{"compound": "zirconium molybdenum oxide (ZrMoO4)", "space_group": "I4_1/amd, no. 141", "system": "(110) surface plane, 5.3 Å thick film", "method": "HISS", "calculated energy band gap [eV]": 3.3}
{"compound": "manganese gallium selenide (Mn2Ga2Se5)", "space_group": "P-3m1, no. 164", "system": "2D sheet, 1L", "method": "r2SCAN+SOC", "remark": "not the ground state", "WF [eV]": 4.0}
{"compound": "InK4Br4Cl", "space_group": "I4/m, no. 87", "method": "r2SCAN+D3(BJ)", "harmonic average of the effective mass of holes over crystal directions [m₀]": 1.224}
{"compound": "intermetallic V11Cr", "space_group": "Cmmm, no. 65", "system": "(010) surface plane, 12.5 Å thick film", "method": "SevenNet-l3i5 (machine-learned potential)", "surface energy [J m⁻²]": 2.5}
{"compound": "RhAsTe", "space_group": "P21/c", "system": "(010) surface, 9.3 Å film", "method": "PBEsol", "average DOS within approximately ±0.2 eV of the Fermi level [states/eV per atom]": 0.468}
{"compound": "intermetallic Sc3RhCo2", "space_group": "P4/mmm, no. 123", "method": "PBEsol", "near-E_F spin polarization [%]": 24.92, "G_H [GPa]": 62.09, "Young's modulus (Voigt–Reuss–Hill average) [GPa]": 161.7, "elastic modulus C11 [GPa]": 225.2, "elastic modulus C12 [GPa]": 93.41, "elastic modulus C13 [GPa]": 88.38}
{"compound": "intermetallic YZrZn2", "space_group": "P4/mmm, no. 123", "method": "r2SCAN", "formation enthalpy [eV atom⁻¹]": -0.3}
{"compound": "InAlSb2", "space_group": "R3m", "system": "(11-20) surface, 4.5 Å film", "method": "HSE06@PBE", "calculated minimum direct energy gap [eV]": 1.948}
{"compound": "β-MoB2", "space_group": "R-3m, no. 166", "system": "Br(B) defect (site 1 of 2), 1-in-16 replacement", "method": "WC", "average DOS within approximately ±0.4 eV of the Fermi level [states/eV per atom]": 0.291}
{"compound": "L12 In3Yb", "system": "(111) surface plane, 10.5 Å thick film", "method": "PBEsol", "calculated energy band gap [eV]": 0.0}
{"compound": "SnSiGe2", "space_group": "Pmc21", "system": "(010) surface, 7.1 Å film, hydrogen-capped", "method": "LAK", "remark": "doubtful: it includes the strain energy of another functional's geometry", "excess energy per unit surface area vs. the bulk and free H2 molecules [J m⁻²]": 0.307}
{"compound": "tetradymite (Bi2Te2S)", "space_group": "R-3m, no. 166", "system": "Se(Te) defect, 1-in-14 replacement", "method": "RS-DDH", "calculated largest E_g near the Fermi energy [eV]": 0.568, "calculated occupied-unoccupied gap [eV]": 0.568, "measured": "undoped Bi2Te2S (R-3m): band gap 0.22 eV (polycrystal, from the Seebeck coefficient against temperature)"}
{"compound": "La2IrPd3Ga4", "space_group": "P-4m2", "method": "r2SCAN-L", "average DOS within approximately ±0.4 eV of the Fermi level [states/eV per atom]": 0.643}
{"compound": "BiY2SbO6", "space_group": "R3, no. 146", "method": "PBEsol", "formation enthalpy [eV atom⁻¹]": -2.5}
{"compound": "intermetallic MnFe2PtNi2", "space_group": "P4mm, no. 99", "system": "(110) surface plane, 3.7 Å thick film", "method": "HSE06", "remark": "not the ground state; doubtful: it includes the strain energy of another functional's geometry", "surface energy [J m⁻²]": 1.8}
{"compound": "barium manganese nitride (BaMnN3)", "space_group": "Cmcm, no. 63", "system": "(100) surface plane, 4.2 Å thick film", "method": "r2SCAN", "average DOS within approximately ±0.2 eV of the Fermi level [states/eV per atom]": 0.351}
{"compound": "ZnNa2GeO4", "space_group": "Pc, no. 7", "system": "N(O) defect (site 1 of 4), 1-in-16 replacement", "method": "r2SCAN-L", "total spin magnetic moment of the cell [μB]": 1, "largest single-site spin moment (m_max) [μB]": 0.582}
{"compound": "monoclinic CsSnCl3", "space_group": "P21/c", "system": "(001) surface, 15.3 Å film", "method": "LDA", "remark": "doubtful: it includes the strain energy of another functional's geometry", "surface energy [J m⁻²]": 0.1}
{"compound": "titanium manganese sulfide (TiMn2S6)", "space_group": "C2/m, no. 12", "method": "rVV10", "lowest zone-centre optic mode frequency (negative when imaginary) [cm^-1]": -83.35}
{"compound": "intermetallic Mn2Fe2Ni3", "space_group": "I4mm, no. 107", "method": "MACE-MPA-0 (machine-learned potential)", "elastic modulus C44 [GPa]": 128.4, "Poisson's ratio (Voigt–Reuss–Hill average)": 0.221}
{"compound": "yttrium platinum silicide (Y2Pt6Si)", "space_group": "C2/m, no. 12", "method": "OFR2", "average DOS within approximately ±0.2 eV of the Fermi level [states/eV per atom]": 0.388}
{"compound": "zinc indium selenide (ZnIn2Se4)", "space_group": "P-42m, no. 111", "method": "PET-OMat-S (machine-learned potential)", "B_0 [GPa]": 34}
{"compound": "intermetallic YSc2Al", "space_group": "P4mm, no. 99", "system": "(110) surface plane, 9.4 Å thick film", "method": "BEEF-vdW", "WF [eV]": 3.3}
{"compound": "sodium silver thallium sulfide (Na2AgTl3S6)", "space_group": "C2/m, no. 12", "method": "PBEsol", "atomic volume [Å³ per atom]": 21}
{"compound": "indium aluminum phosphide (InAl2P3)", "space_group": "P3m1, no. 156", "system": "Zn(Al) defect (site 4 of 4), 1-in-16 replacement", "method": "PBEsol+D3(BJ)", "remark": "doubtful", "total spin magnetic moment of the cell [μB]": 0.493, "largest single-site spin moment (m_max) [μB]": 0.060}
{"compound": "intermetallic Nb2RuPd5", "space_group": "Pbam, no. 55", "system": "neutral Vac(Pd) defect (site 2 of 3), 32-atom supercell, referenced to the pure elements", "method": "r2SCAN", "energy of formation [eV]": 2.1}
{"compound": "copper zinc indium sulfide (Cu2ZnIn2S5)", "space_group": "P1, no. 1", "system": "Tl(In) defect (site 1 of 2), 1-in-8 replacement", "method": "LDA", "remark": "doubtful: it includes the strain energy of another functional's geometry", "energy of substitution [eV]": 1.1}
{"compound": "Zn5Se2Te3", "space_group": "Imm2", "method": "r2SCAN", "atomic volume [Å³ per atom]": 26}
{"compound": "aluminum niobium oxide (AlNbO4)", "space_group": "I4_1md, no. 109", "system": "(100) surface plane, 9.7 Å thick film", "method": "r2SCAN+D3(BJ)", "IP [eV]": 7.6}
{"compound": "KNaCdPbS4", "space_group": "C2", "method": "TASK", "optical absorption threshold at 10 per micron [eV]": 2.464, "reflectance R at λ = 589 nm [%]": 17.98, "n at 589 nm": 2.473, "Im(ñ) at 589 nm": 0.002, "n at 193 nm": 2.139, "Im(ñ) at 193 nm": 0.763}
{"compound": "intermetallic Sr2AgAl", "space_group": "P2_1/m, no. 11", "system": "(010) surface plane, 4.7 Å thick film", "method": "PBEsol", "surface energy [J m⁻²]": 0.6}
{"compound": "TiPd2", "space_group": "I4/mmm", "method": "LDA", "atomic volume [Å³ per atom]": 15}